As measured, undoped Ag3PS4 (Pmn21) has an optical gap of 2.43 eV (at room temperature, by diffuse reflectance). When In substituting for Ag (site 1 of 2) in Ag3PS4 (Pmn21) (1 in 12) is calculated with WC, the calculated widest band gap in the vicinity of the Fermi level is 1.533 eV and the calculated occupied-unoccupied gap is 1.533 eV.
We ran EAM (force field) on a (100)-oriented surface of intermetallic MgAgCu₂ (I4/mmm, #139) (5.8 Å thin film) and found that its E_surf is 0.9 J/m².
We ran HSE06 on a (001)-oriented surface of sodium thorium silver selenide (Na₂ThAg₂Se₄) (C2/m, #12) (13.9 Å thin film) and found that its calculated E_gap is 2.2 eV.
We ran LDA on a substitutional Ta impurity at the Sn site (TaSn) (3-fold site) in tin oxide (Sn₃O₄) (P2₁/c, #14) (on 1 of 12 sublattice sites) (remark: doubtful: differences from other cells or methods may come from unequal k-meshes, smearings or other settings) and found that its largest local magnetic moment (spin contribution) is 0.401 Bohr magnetons.
When a neutral vacant Ag site (VAg) in cesium magnesium silver selenide (CsMgAgSe₂) (C2/m, #12) (30-atom simulation cell) is calculated with r²SCAN, the calculated widest band gap in the vicinity of the Fermi level is 1.773 eV and the calculated occupied-unoccupied gap is 0.710 eV.
When intermetallic MoPd₈ (I4/mmm, #139) is calculated with PBEsol, the K0 is 218 GPa.
When a (112̄0)-oriented surface of intermetallic NbCu₂ (P6/mmm, #191) (10.6 Å thin film) is calculated with LDA (VWN), the calculated E_gap is 0.0 eV.
When intermetallic Mn₂Fe₃ (C2/m, #12) is calculated with PET-OMat-S (machine-learned potential) (remark: without LO-TO splitting), the highest optical phonon frequency at Γ is 300 1/cm.